rev-vdW-DF2 predicts that Sn3CuO4 (space group R3m) (at 1 GPa) has a magnetization M of 0.12 Bohr magnetons per atom. GGA-PBEsol gives a two-dimensional structure of BiSb5Se3Te6 a hole effective mass (harmonic mean over directions) of 0.387 mₑ. GGA-PBEsol gives TiPdZn2 (space group No. 225) (+0.8% uniaxial strain along [110]) an atomic volume of 14.1 Å³ per atom. LDA+SOC predicts that a sheet of Ge2SeTe (-1% uniaxial strain in its plane, at right angles to a shortest lattice vector) has an electron affinity (EA) of 3.89 eV. As measured, unstrained FeAl2O4 (Fd-3m) has a volume of 9.69 Å³/atom (diffraction). MACE-MPA-0 (machine-learned potential) gives ferrous aluminate (space group No. 227) (-1% uniaxial strain along [110]) an atomic volume of 10.0 Å³ per atom. SCAN predicts that BaSrHf2O6 (space group P4/mmm) (+1% uniaxial strain along [001], other dimensions held) has an effective mass of electrons of 0.48 mₑ. r2SCAN+D3(BJ) predicts that AsBiSe2Te (space group No. 160) has a ρ of 6.870 g/cm^3, a nearest-neighbor distance averaged over all atoms of 2.839 Å, an a-axis lattice constant of 4.033 Å, a c lattice constant of 29.32 Å and a mean bond length between the Bi site and its 6 nearest neighbours of 3.030 Å. Experiment gives Mn (I-43m) a shear modulus of 76.52 GPa (298 K) and a Poisson's ratio of 0.24 (polycrystal, derived from measured elastic moduli). Experiment gives Mn (α, I-43m) a Young's modulus of 198 GPa. PET-OMat-S (machine-learned potential) gives elemental manganese (space group No. 225) a Voigt–Reuss–Hill shear modulus of 60.38 GPa, a VRH-averaged elastic modulus E of 142.9 GPa, a single-crystal elastic constant C11 of 96.48 GPa, a single-crystal elastic constant C12 of 64.69 GPa, a single-crystal elastic constant C44 of 134.4 GPa and a Poisson's ratio (Voigt–Reuss–Hill average) of 0.184. PET-OMat-S (machine-learned potential) gives MnGeO4 (space group Cmmm) an atomic volume of 9.7 Å³ per atom. revPBE predicts that Hf2V2Si3Ge (space group No. 6) has a theoretical bandgap energy of 0.00 eV. PET-OMat-S (machine-learned potential) predicts that La3MnBr3 (space group No. 221) (remark: not the ground state) has a softest optical mode frequency at q = 0 (negative if unstable) of 28.04 cm⁻¹. Stillinger-Weber (force field) gives a two-dimensional structure of MoSeTe (+2% biaxial strain in its plane) (remark: without LO-TO splitting) a maximum zone-center phonon frequency (no LO-TO splitting) of 379 cm⁻¹.